Calculated properties

Heusler Cu2NiSn by r²SCAN+D4 => lattice constant a 5.974 Å [measured: a = 5.92 Å (Cu2AlMn type (L21))]
C15 GdRh2 by r²SCAN+D3 => magnetic moment 2.34 μB/atom [measured: saturation moment per atom 2.27 μB (cubic Laves)]
Magnéli phase V5O9 (P-1) by vdW-DF3-opt2 => lattice constant a 5.461 Å, lattice constant b 7.003 Å, lattice constant c 8.346 Å, cell angle α 69.20 degrees, cell angle β 75.23 degrees, cell angle γ 70.88 degrees [measured: a = 5.47 Å (four-circle X-ray diffraction, on the paper's own axes)]
NaLiHSiB3O8 (P21/c) by r²SCAN0 => calculated band gap 8.36 eV
FeB-type YNi by GGA-PBE => formation energy -0.45 eV/atom
Bi6Cu3S10I (Pnma) by MS2 => formation energy -0.30 eV/atom
W5B21 (P63/m) by GGA-PBE => bulk modulus 283 GPa
SrBi2Nb2O9 (Cmc21) by r²SCAN => formation energy -2.50 eV/atom
B1 BaO by DFT-LDA => TO phonon at Γ 85.9 cm⁻¹ [measured: zone-centre TO phonon 146 cm⁻¹]
rock-salt CsF (Fm-3m, cubic) by PBE0 => calculated least direct gap 8.30 eV
kesterite Cu2ZnGeS4 (I-4) by DFT-LDA => lattice constant a 5.211 Å, lattice constant c 10.378 Å [measured: a = 5.343, c = 10.511 Å (295 K, neutron powder Rietveld refinement)]
LaB4 (P4/mbm, tetragonal) by r²SCANh => lattice constant a 7.314 Å, lattice constant c 4.185 Å [measured: a = 7.3, c = 4.17 Å (ThB4 type)]
fluorite-type LaH2 (Fm-3m) by revPBE+D3 => volume 14.5 Å³/atom [measured: volume 15.09 Å³/atom (diffraction)]
SrFe2As2 (I4/mmm) by PBE+U => volume 21.4 Å³/atom [measured: volume 19.04 Å³/atom (diffraction)]
NaMgF3 (Pnma, orthorhombic) by optB86b-vdW => elastic constant C33 118 GPa, elastic constant C44 39.5 GPa, elastic constant C66 45.1 GPa
InBr (Cmcm, orthorhombic) by optB86b-vdW => lattice constant a 4.494 Å, lattice constant b 12.272 Å, lattice constant c 4.602 Å [measured: a = 4.46, b = 12.39, c = 4.73 Å (diffraction, on the paper's own axes)]
sillenite Bi12GeO20 by GGA-PBEsol => volume 15.7 Å³/atom [measured: volume 15.82 Å³/atom (diffraction)]
epsilon-FeSi by revTPSS (remark: without LO-TO splitting) => highest zone-center phonon 490 cm-1 [measured: highest zone-centre phonon 436 cm⁻¹ (cubic B20, Raman scattering)]
Rb3Ta2AsS11 (Cc, monoclinic) by r²SCAN0 => lattice constant a 14.561 Å, lattice constant b 13.120 Å, lattice constant c 9.731 Å, cell angle β 98.68 degrees
W (Im-3m, cubic) by vdW-DF2 => bulk modulus 270 GPa [measured: bulk modulus 308 GPa (bcc)]
fluorite-type HgF2 by r²SCAN-L => lattice constant a 5.579 Å [measured: a = 5.54 Å (fluorite type)]
Ca3Al2Si3O12 garnet by r²SCAN0 => electronic permittivity 2.88
Re2C (P63/mmc) by BLYP => elastic constant C33 840 GPa, elastic constant C44 213 GPa, elastic constant C66 222 GPa
sillenite-type Bi12SiO20 by revPBE+D3 => elastic constant C33 130 GPa, elastic constant C44 27.3 GPa, elastic constant C66 27.3 GPa [measured: C44 24.7 GPa (cubic, single crystal, 298 K)]
xenotime TmPO4 by PBE0 => isotropic shear modulus 73.8 GPa, isotropic Young's modulus 191 GPa, isotropic Poisson's ratio 0.296, elastic constant C11 289 GPa, elastic constant C12 31.6 GPa, elastic constant C13 104 GPa [measured: Young's modulus 162 GPa (polycrystal, 98% dense), Poisson's ratio 0.303 (polycrystal, 98% dense)]
Sr (Fm-3m, cubic) by HSE => volume 57.1 Å³/atom [measured: volume 56.32 Å³/atom (diffraction)]
calcite-type GaBO3 by vdW-DF3-opt2 => lattice constant a 4.607 Å, lattice constant c 14.239 Å [measured: a = 4.571, c = 14.192 Å (single crystal, 293 K, single-crystal X-ray diffraction)]
Na2In2GeSe6 (Cc, monoclinic) by BEEF-vdW => formation energy -0.70 eV/atom
K2Si4O9 (P63/m) by optB86b-vdW => volume 12.2 Å³/atom [measured: volume 12.00 Å³/atom (diffraction)]
rock-salt LaSb (Fm-3m) by revPBE => lattice constant a 6.594 Å [measured: a = 6.49 Å (rock salt)]
BiCuOSe (P4/nmm) by vdW-DF-cx => formation energy -0.71 eV/atom
chalcopyrite CdGeP2, using the r²SCAN-relaxed structure by LC-ωPBE => calculated least direct gap 6.26 eV [measured: band gap 1.8 eV (chalcopyrite, 298 K)]